## β-AlGaO3, (100) slab, d_slab = 17.7 Å
PBE+D3(BJ) results
remark: doubtful: it includes the strain energy of another functional's geometry
γ_surf: 1.0 J m-2

## HfSiC2 [R3m, no. 160], (11-20) slab, d_slab = 6.6 Å
WC results
theoretical Eg (direct): 0.802 eV

## CaCsBr3 [P63/mmc, no. 194], (10-10) slab, d_slab = 6.7 Å
DFT (LDA) results
ionisation energy: 6.4 eV

## GeC [P63/mmc], sheet, 1 layer
rev-vdW-DF2 results
average nearest-neighbour interatomic distance: 1.861 Å
z_max − z_min of the atomic positions: 0.000 Å
a: 3.224 Å

## GeSi5 [Imm2], (100) surface, 3.9 Å film, hydrogen-capped
HSE06@PBE results
theoretical Eg (direct): 2.870 eV

## AlInN2 [P3m1], C substituting for N (site 2 of 6), 1 in 24
PBE+D3(BJ) results
remark: doubtful
total spin magnetic moment of the cell: 0.376 Bohr magnetons
max. atomic spin moment ms: 0.095 Bohr magnetons

## D019 AlZr3, (0001) slab, d_slab = 10.0 Å
EAM (force field) results
γ_surf: 1.2 J m-2

## φ-AgIn2 [I4/mcm], (101) surface, 6.6 Å film
DFT-PBE results
γ_surf: 0.5 J m-2

## Sn, film, in (100) orientation,, with a thickness of about 12 Å
DFT-PBE results
work function: 4.0 eV

## NbWMoS6 [Cm]
r2SCAN+rVV10 results
atomic volume: 18 Å^3/atom

## δ-GaSe [P63mc], sheet, 1 layer
revPBE+D3(BJ) results
ionisation energy: 5.7 eV
measured: GaSe (phase not stated): ionisation energy = 5.4 eV

## Zr2Ni [I4/mcm], (101) surface, 10.0 Å film
EAM (force field) results
γ_surf: 1.9 J m-2

## GaInNAs [R3m, no. 160], (11-20) slab, d_slab = 5.4 Å
DFT (LDA) results
conduction band minimum below the vacuum level: 4.7 eV

## orthorhombic GeSe, two-dimensional crystal, 3L
SCAN results
conduction band minimum below the vacuum level: 3.7 eV
measured: GeSe (Pnma): electron affinity = 4.27 eV (ionisation energy less the band gap)

## SnSiGe2 [C2/m, no. 12], (100) slab, H-passivated thin film, t = 6.8 Å
DFT (LDA) results
theoretical E_gap: 0.2 eV

## SiGeN2O [P21, no. 4]
B3LYP+D3(BJ) results
theoretical E_gap: 5.5 eV

## ZrSe2 [Pca21, no. 29], (100) slab, d_slab = 13.3 Å
DFT-PBEsol results
γ_surf: 0.9 J m-2

## baddeleyite-type TiO2 [P21/c], Nb substituting for Ti, 12.5% Nb
DFT-PBE results
a: 4.877 Å
unit cell dimension b: 4.937 Å
c: 5.107 Å
mean dopant-site bond length (CN = 7): 2.051 Å
per-atom volume change ΔV/V0: 1.113 %

## NbTiN2 [P-6m2, no. 187]
DFT-PBE results
density of electronic states g(E) within roughly 0.2 eV on either side of the Fermi level: 0.467 states/eV per atom
average electron speed at the Fermi level: 2.242 10⁵ m/s
spin polarisation near the Fermi level: -19.07 %
modulus of rigidity (Hill average): 179.1 GPa
isotropic Young's modulus in the Voigt–Reuss–Hill (VRH) scheme: 441.2 GPa
C11: 521.2 GPa

## Ge2N2O [Cmc21], (010) surface, 5.8 Å film
DFT (LDA) results
conduction band minimum below the vacuum level: 5.0 eV

## ZnMgO2 [P3m1, no. 156], (11-20) slab, d_slab = 4.9 Å
HSE06@PBE results
theoretical Eg (direct): 3.732 eV
measured: ZnMgO2 (alloy, P63mc): band gap = 4.5 eV (film)

## AlIn2GaP3As [P1]
r2SCAN+rVV10 results
theoretical E_gap: 1.3 eV

## hexagonal CdSe, (10-10) slab, d_slab = 3.7 Å
rSCAN results
ionisation energy: 5.8 eV
measured: CdSe (P63mc): ionisation energy = 6.65 eV

## Au2Ag [Immm], (010) surface, 6.1 Å film
DFT-PBEsol results
density of electronic states g(E) within roughly 0.2 eV on either side of the Fermi level: 0.312 states/eV per atom